Calculated properties

In the lab, GaSb (F-43m) shows an ionisation energy of 4.91 eV. With PBEsol, we obtain for a (10-10) slab of wurtzite gallium antimonide (film thickness 11.2 Å) a VBM depth below vacuum of 4.48 eV.
Calculations on a (100) slab of tetragonal indium bismuthide (InBi) [No. 129] (film thickness 14.7 Å) with PBEsol yield a work function φ of 4.13 eV.
Calculations on a neutral Nb vacancy in TaNbS3Se [P3m1] (24-atom cell) with r2SCAN yield a density of states within about 0.4 eV of the Fermi energy of 0.589 states/eV per atom.
With MACE-MPA-0 (machine-learned potential), we obtain for triclinic Sn2SiGeSe8 [No. 2] a ΘD (elastic) of 198.3 K.
With optB88-vdW, we obtain for a sheet of Sn4S5Se3 [Cm] (2 layers) (remark: doubtful) an EA of 5.54 eV.
With PET-MAD-S 1.6 (machine-learned potential), we obtain for a (11-20) slab of trigonal Zn2STe [No. 156] (film thickness 8.1 Å) an E_surf of 0.24 J m-2.
Calculations on a (11-20) slab of trigonal CdCuS2 [No. 156] (film thickness 3.8 Å) with PBE yield a work function φ of 5.87 eV.
With PBEsol, we obtain for a (010) slab of monoclinic SnGe2N4 [No. 11] (film thickness 6.4 Å) an EA of 5.36 eV.
Calculations on a film, in (010) orientation, of SnSiO4 (film thickness ca. 9 Å, Miller indices {100} referred to the underlying tetragonal lattice) with HSE06 yield a calculated band gap of 3.76 eV.
With PBE, we obtain for a (11-20) slab of delafossite PdCoO2 (film thickness 5.6 Å) a density of states within about 0.2 eV of the Fermi energy of 0.617 states/eV per atom.
Calculations on Pt substituting for Ni in CoNiCu4 [R-3m] (1 in 4) with SevenNet-0 (machine-learned potential) (remark: doubtful: it relaxed to a cell whose proportions differ from the given one's by over 8%) yield a substitution energy of -0.52 eV.
Calculations on a (100) slab of orthorhombic In2TeS [No. 31] (film thickness 6.3 Å) with PBEsol yield a mean nearest-neighbour distance of 2.596 Å, a height difference between the highest and lowest nuclei in the film of 4.814 Å and a smallest interatomic separation of 2.373 Å.
With AM05, we obtain for a neutral Au antisite on the In site (Au_In) in rhombohedral AuInO2 [No. 166] (cell size N_atoms = 28) a density of states within about 0.4 eV of the Fermi energy of 0.300 states/eV per atom.
Calculations on a Ge substitutional on Ga (Ge_Ga) in tetragonal Cu2InGaSe4 [No. 82] (1 in every 4 substituted) with PBE+D3(BJ) (remark: doubtful: it includes the strain energy of another functional's geometry) yield a substitution energy of 1.35 eV.
As measured, AlN (P63mc) has an ionisation energy of 9.5 eV (air-exposed epitaxial film, unchanged after sputter and anneal, synchrotron ARUPS). With PBEsol, we obtain for a (110) slab of 3C-aluminum nitride (film thickness 15.5 Å) a VBM depth below vacuum of 5.74 eV.
Calculations on a (010) slab of orthorhombic CdHg2Te3 [No. 44] (film thickness 20.7 Å) with PBE yield an EA of 4.58 eV.
With PBEsol, we obtain for the neutral S vacancy (V_S) in tetragonal bismuth oxysulfide (Bi2O2S) [No. 139] (cell size N_atoms = 25) a mean outward relaxation of the nearest neighbours around the defect of 0.015 Å and a largest displacement magnitude among host-lattice atoms of 0.060 Å.
With LDA, we obtain for orthorhombic InAl4As4Sb [No. 44] a lattice parameter a of 4.106 Å, a cell parameter along the b axis of 4.106 Å, a cell length c of 29.01 Å, a crystallographic density Dx of 4.375 g/cm3, a mean nearest-neighbour distance of 2.487 Å and a smallest interatomic separation of 2.453 Å.
Calculations on the neutral As vacancy (V_As) (site 1 of 4) in monoclinic Ga5PAs4 [No. 8] (cell size N_atoms = 30) with PBE0 (remark: doubtful) yield a net spin magnetic moment per cell of 1 μB and a maximum local spin moment of 0.133 μB.
Calculations on a (110) slab of tetragonal IrNiCuAl3 [No. 99] (film thickness 6.3 Å) with PBE yield a work function φ of 4.77 eV.
With r2SCAN, we obtain for a film, in (11-20) orientation, of Li3InGa (≈9 Å thick, In → Hg substitution at the outermost In sites) a density of states within about 0.2 eV of the Fermi energy of 0.343 states/eV per atom.
Calculations on trigonal Al5GaAs6 [No. 157] with PBE yield a largest normal-mode wavenumber at the simulation cell's Brillouin-zone center of 345.8 cm^-1 and an enthalpy of mixing ΔH_mix from the P63mc end members GaAs and AlAs of 1.708 meV atom⁻¹.
With revPBE, we obtain for orthorhombic Fe3NiB4 [No. 31] a total magnetic moment per atom of 0.30 μB per atom.
Calculations on a B substitutional on Si (B_Si) (site 3 of 6) in triclinic SiGe [No. 1] (1 in every 12 substituted) with PBE yield a substitution energy of 0.95 eV.
Calculations on the (100) surface of GaAlAs2 [Pmn21] (6.0 Å film) with SevenNet-l3i5 (machine-learned potential) yield an E_surf of 0.64 J m-2.
Calculations on an isolated sheet of alpha-lead monoxide (1 monolayer) with HSE06@PBE yield a VBM depth below vacuum of 5.45 eV.
With PBEsol, we obtain for a (001) slab of B1 zirconium mononitride (film thickness 4.6 Å) a mean nearest-neighbour distance of 2.208 Å, a height difference between the highest and lowest nuclei in the film of 2.298 Å and a smallest interatomic separation of 2.208 Å.
With PBE, we obtain for rhombohedral VCoNiSi3 [No. 160] (remark: doubtful) an electron band mass of 3.14 m0.
When YFe3 (R-3m) is measured, the ordered moment is 1.77 μB (polycrystal, for Fe, 2 K, mean over Fe sites). Calculations on rhombohedral YFe3 [No. 166] with rSCAN yield a density of states within about 0.4 eV of the Fermi energy of 0.765 states/eV per atom, a spin polarisation near the Fermi level of -49.83 % and a maximum local spin moment of 2.478 μB.
Calculations on a Fe substitutional on Ga (Fe_Ga) in trigonal gallium(III) arsenide (GaAs) [No. 156] (1 in every 18 substituted) with r2SCAN+rVV10 (remark: doubtful: it includes the strain energy of another functional's geometry) yield a substitution energy of 1.66 eV.
Calculations on an isolated sheet of Ga6Te5S with PBE+D3 (remark: doubtful) yield an EA of 3.95 eV.
Measurements on C (Fd-3m) find a = 3.567 Å (diamond, 300 K). Calculations on C [Fd-3m] with PBEsol yield a lattice parameter a of 3.554 Å.